We ran PBEsol on Br substituting for S in rock-salt BaS (Fm-3m) (1 in 16) (remark: doubtful) and found that its substitution energy is 0.30 eV.
We ran PBEsol on the point defect Se(S)× (site 2 of 4) in a sheet of Hf3 S4 Se2 (27-atom simulation cell, with respect to the elemental phases) (remark: doubtful: it includes the strain energy of another functional's geometry) and found that its formation energy is 0.50 eV.
We ran RPBE+D3(BJ) on the (110) surface of HgTe (F-43m) (14.1 Å film) and found that its electron affinity is 4.20 eV. Experiment gives HgTe (F-43m) an electron affinity of 5.5 eV.
When a (010)-oriented surface of C1 N2 Ta2 W1 (No. 38) (slab thickness = 13.2 Å) is calculated with PBEsol, the density of states within about 0.2 eV of the Fermi level is 0.334 states/eV per atom.
When a (100)-oriented surface of Al2 As2 In1 P1 (No. 44) (slab thickness = 4.1 Å) is calculated with rSCAN, the calculated band gap is 2.17 eV.
We ran PBE on a (11-20)-oriented surface of Al1 As1 In1 P1 (No. 160) (slab thickness = 8.2 Å) and found that its surface energy is 0.53 J/m².
When Hg3 S4 Se2 Zn3 (No. 1) is calculated with PBE0, the calculated band gap is 1.88 eV.
When orthorhombic platinum silicide (No. 62) is calculated with PET-OMat-S (machine-learned potential), the volume is 15.3 Å³ per atom. Measurements on it find a volume of 14.79 Å³/atom (diffraction).
When a sheet of monoclinic InSe (C2/m) (2 layers) is calculated with PBE+D3(BJ), the cleavage energy is 0.51 J/m².
We ran HSE06@PBE on a (11-20)-oriented surface of Mg1 O2 Zn1 (No. 166) (slab thickness = 4.5 Å) and found that its ionization potential is 5.64 eV.
We ran MS2 on a freestanding sheet of As1 Br1 V1 (No. 156) (thickness 1 layer) (remark: doubtful) and found that its ionization potential is 4.58 eV.
We ran PET-OMat-S (machine-learned potential) on the point defect v(Se)× in Cd2 Se1 Te1 (No. 115) (32-atom simulation cell, with respect to the elemental phases) and found that its formation energy is 2.54 eV.
When Ge4 Si1 Sn3 (No. 8) is calculated with r²SCAN+rVV10, the calculated gap between filled and empty levels is 0.000 eV.
We ran optB88-vdW on a thin film exposing the (111) face of In1 La3 (approximately 9 Å thick, with Sn on the outermost In sites) and found that its calculated band gap is 0.00 eV.
We ran PBE on manganese aluminate spinel (No. 227) and found that its largest spin moment on one atom is 3.865 μB. Experiment gives MnAl2O4 (Fd-3m) an ordered moment of 3.58 μB (spinel, for Mn, 4.2 K, tetrahedral site, inversion 0.042, not corrected for inversion, neutron diffraction).
When a (11-20)-oriented surface of B4 magnesium selenide (slab thickness = 6.3 Å) is calculated with PET-OMAD-S (machine-learned potential), the surface energy is 0.47 J/m².
We ran PBEsol on a (110)-oriented surface of Co2 Ni1 Pd1 (No. 47) (slab thickness = 6.2 Å) and found that its density of states within about 0.2 eV of the Fermi level is 1.191 states/eV per atom, its spin polarisation near the Fermi level is -74.16 % and its largest spin moment on one atom is 1.859 μB.
We ran AM05 on a (100)-oriented surface of Ge1 Pt2 Si1 (No. 31) (slab thickness = 9.1 Å) and found that its work function is 4.81 eV.
We ran PBE+D3(BJ) on VSSe (P3m1) and found that its density of states within about 0.2 eV of the Fermi level is 0.787 states/eV per atom and its mean Fermi velocity is 2.980 10⁵ m/s.
When Al1 As1 Ga1 In1 Sb2 (No. 21) is calculated with LDA (remark: doubtful: it includes the strain energy of another functional's geometry), the energy of mixing from In2AlAsSb2 and Ga2AlAsSb2 in the F222 structure is 9.597 meV/atom.
When a (100)-oriented surface of Ge1 Si3 Ti2 (No. 5) (slab thickness = 8.4 Å) is calculated with BLYP, the work function is 3.65 eV.
When As3 Ga1 In4 P2 (No. 160) is calculated with PBEsol (remark: doubtful), the shear modulus (Hill average) is 26.15 GPa, the Young's modulus (Hill average) is 68.62 GPa, the elastic constant C11 is 96.89 GPa, the elastic constant C12 is 48.43 GPa, the elastic constant C13 is 35.19 GPa and the elastic constant C33 is 116.0 GPa.
When Mg substituting for Al (site 1 of 2) in Hg3Al2S6 (R3) (1 in 6) is calculated with r2SCAN, the substitution energy is 0.73 eV.
We ran LDA on O6 S1 W1 (No. 148) and found that its volume is 9.6 Å³ per atom.